DFT results

Calculations on GaCo2Mn4Si (P-4m2) (+1.2% biaxial strain in the (001) plane) with MS-PBEl (remark: doubtful) yield a magnetic moment per atom of 0.6 Bohr magnetons per atom. Calculations on C7H5NO5 (P-1) with DFT-LDA yield a computed smallest valence-to-conduction band gap at the same k-point of 2.503 eV. With DFT (PBEsol), we obtain for GaPt2Ni3 (Cmmm) a computed E_g of 0.0 eV. Calculations on ScLiK2Br6 (I4/m) with HSE06 hybrid DFT yield a formation energy from the elements of -1.9 eV atom⁻¹. With r²SCAN+rVV10, we obtain for NiN4H6O4 (C2/m) (at 4 GPa) a longest Ni–X distance (X = first-shell neighbor) of 1.879 Å and a relative volume change of -15.63 %. With r2SCAN meta-GGA, we obtain for In2Ni12CrV (I4/mmm) a magnetic moment per atom of 0.1 Bohr magnetons per atom. With vdW-DF3-opt1, we obtain for SnZrSe2Te2 (P-3m1) (on the lattice of ZrPtSe2Te2) a N(E) within ~0.2 eV of E_F of 0.325 states/eV per atom. Calculations on Ni4PtRuSi6 (Pmm2) with OFR2 yield a formation energy from the elements of -0.5 eV atom⁻¹. With MACE-MPA-0 (machine-learned potential), we obtain for KN3 (R-3m) a bulk modulus B_0 of 26 GPa. In experiments on KN3 (I4/mcm), the bulk modulus is 18.6 GPa (powder, X-ray equation of state). Calculations on ReWNb2S8 (Amm2) with rev-vdW-DF2 yield a N(E) within ~0.4 eV of E_F of 0.356 states/eV per atom. Calculations on Hg3NiTi8 (P4/mmm) with DFT (PBEsol) yield a C33 of 151.5 GPa, a C44 of 74.43 GPa, a Poisson's ratio (Voigt–Reuss–Hill average) of 0.340, a v_L (polycrystal) of 4.649 km s⁻¹, a transverse acoustic velocity v_T in polycrystalline form of 2.287 km s⁻¹ and a Θ_D (elastic) of 298.9 K. With r2SCAN meta-GGA, we obtain for NiCo7 (P-6m2) (on the lattice of Co7Pd) a magnetic moment per atom of 1.7 Bohr magnetons per atom. Calculations on Ga2Al2NAs3 (P-4m2) (+2.25% biaxial strain in the (001) plane) with GAM yield a median photon energy hν for optical transitions of 4.344 eV. Calculations on ZnBeSeTe (P222_1) with DFT (PBEsol) yield an energy relative to the Pmm2 ordering of -1.023 meV per atom. With r2SCAN meta-GGA, we obtain for 9R perovskite BaSiO3 (+1.5% biaxial strain in the (0001) plane, other dimensions held) a m_e* of 0.41 m0. With TASK, we obtain for In2Al2B3N7 (Imm2) a m_e* of 0.36 m0. Calculations on Be3HgS3Se (Pmm2) with DFT-LDA yield a computed E_g of 1.9 eV. Calculations on Ni2NdMgP2 (P-3m1) with PBEsol+DMFT (remark: 4f levels left out) yield a computed E_g of 0.0 eV. Calculations on AlNi4U (F-43m) with MACE-MPA-0 (machine-learned potential) (remark: without LO-TO splitting) yield an ω_max(Γ) of 336 cm-1. Calculations on AgNi2S4 (P2/m) (-2.4% biaxial strain in the (001) plane) with rMS-RPBEl yield a N(E) within ~0.4 eV of E_F of 0.343 states/eV per atom. With DFT-LDA, we obtain for Ti3SiB (Cmcm) (at 2 GPa) a N(E) within ~0.2 eV of E_F of 0.735 states/eV per atom. With WC, we obtain for AlRuSr2S6 (Fm-3m) a N(E) within ~0.2 eV of E_F of 0.969 states/eV per atom. With rMS-RPBEl, we obtain for Ce2ZnNiN (P4/mmm) a formation energy from the elements of -0.3 eV atom⁻¹. With HSE06 hybrid DFT, we obtain for In6PAs5 (C222) (+3% biaxial strain in the (100) plane) a computed smallest valence-to-conduction band gap at the same k-point of 0.162 eV. With r2SCAN meta-GGA, we obtain for Ba2CuP2 (Cmc21) a N(E) within ~0.2 eV of E_F of 0.587 states/eV per atom. With DFT (PBEsol), we obtain for TiYGe (P4/nmm) a formation energy from the elements of -0.8 eV atom⁻¹. With DFT (PBEsol), we obtain for Al3In2As4Sb (Imm2) (remark: without LO-TO splitting) an ω_max(Γ) of 353 cm-1. With DFT (PBEsol), we obtain for Fe11Si (Cmmm) (spins ferromagnetic) a formation energy from the elements of -0.1 eV atom⁻¹. Calculations on wurtzite-stannite HgCu2GeS4 (Pmn2_1) with HSE06 hybrid DFT yield a length of lattice vector a of 7.731 Å, a unit-cell edge length b of 6.591 Å, a length of lattice vector c of 6.336 Å, a density of 5.437 g/cm3 and a mean nearest-neighbor separation of 2.293 Å. Experimentally, HgCu2GeS4 (Pmn21) has a = 7.688, b = 6.556, c = 6.314 Å (X-ray powder diffraction, on the paper's own axes) and a density of 5.526 g/cm³ (wurtz-stannite, 300 K, X-ray). With DFT (PBEsol), we obtain for GaCr3C2 (P6_3/mmc) a formation energy from the elements of -0.1 eV atom⁻¹. Calculations on A-site-ordered Mn2NdBaO6 with HSE06 hybrid DFT yield a magnetic moment per atom of 1.0 Bohr magnetons per atom. With PET-OMAD-S (machine-learned potential), we obtain for La4SbP2Se (P2/m) an atomic volume of 29 A^3/atom.